Calculated properties

Formula; Symmetry; System; Method; Remark; Result; experiment
zinc-blende GeC; F-43m; under biaxial strain of -2.25% in the (110) plane, other dimensions fixed; WC; -; CBM effective mass 0.32 m0; -
Mo₇TaN₈; P3m1; -; DFT (PBE); -; cell volume per atom 10.2 Å³/atom; -
ordered MnSe₀.₇₅Te₀.₂₅; Pmm2; -; MACE-MPA-0 (machine-learned potential); -; formation energy per atom -0.33 eV/atom; -
MoSTe; P-3m1; -; PBE+D3(BJ); -; "unit-cell parameter a 3.319 Å; lattice parameter c 12.93 Å; mass per unit volume 6.885 g/cc; average nearest-neighbor distance 2.515 Å"; -
AlGaNAs; P-6m2; -; DFT (PBE); -; formation energy per atom 0.28 eV/atom; -
SnAg₂F₆; P-31m; -; DFT (PBEsol); -; cell volume per atom 15.6 Å³/atom; -
IrRuSi₄; P4/mmm; -; PET-OMat-S (machine-learned potential); -; bulk modulus K 173 GPa; -
ordered Zn₀.₅Hg₀.₅S; P3m1; lattice fixed to that of CdHgS₂; optB88-vdW; -; bulk modulus K 32 GPa; -
In₂Cd₂O₅; P6₃/mmc; -; MACE-MPA-0 (machine-learned potential); -; cell volume per atom 15.3 Å³/atom; -
B2 CsI; -; at 3 GPa; PBEsol+D3(BJ); -; cell volume per atom 37.4 Å³/atom; CsI (Pm-3m) at ambient pressure: volume 47.62 Å³/atom (diffraction)
TiO2; Fm-3m; on the lattice of ZrO2; WC; -; hole effective mass (harmonic mean over directions) 0.569 m0; unstrained TiO2 (anatase, I41/amd): hole mass 0.8 m_e
Mo₃B; Cmcm; -; MACE-MPA-0 (machine-learned potential); -; "G_Hill 91.39 GPa; Young's modulus (Voigt–Reuss–Hill average) 247.7 GPa; Poisson's ratio (Hill) 0.355; longitudinal sound velocity v_l (polycrystalline) 6.562 km s⁻¹; speed of sound (shear waves, polycrystal) 3.110 km s⁻¹; Θ_D (elastic) 441.7 K"; -
CsBaSb4; Pm; +0.5% biaxial strain in the (100) plane; DFT (PBE); -; "unit-cell parameter a 5.462 Å; cell length b 4.338 Å; lattice parameter c 10.65 Å; mass per unit volume 5.065 g/cc; average nearest-neighbor distance 3.178 Å; shortest Ba–neighbor distance in the first coordination shell 3.507 Å"; -
ordered W₀.₇₅Mo₀.₂₅S₂; P-6m2; -; PBE+D3(BJ); -; formation energy per atom -0.96 eV/atom; -
ordered LiTa₀.₅Nb₀.₅O₃; C2; -; WC; doubtful: it includes the strain energy of another functional's geometry; formation energy per atom -2.64 eV/atom; -
LaYO3; P3m1; +1% uniaxial strain along [0001]; MACE-MPA-0 (machine-learned potential); -; "energy difference ΔE with respect to the unstrained lattice 0.463 meV atom⁻¹; σ_uniaxial (tensile > 0) 0.983 GPa"; -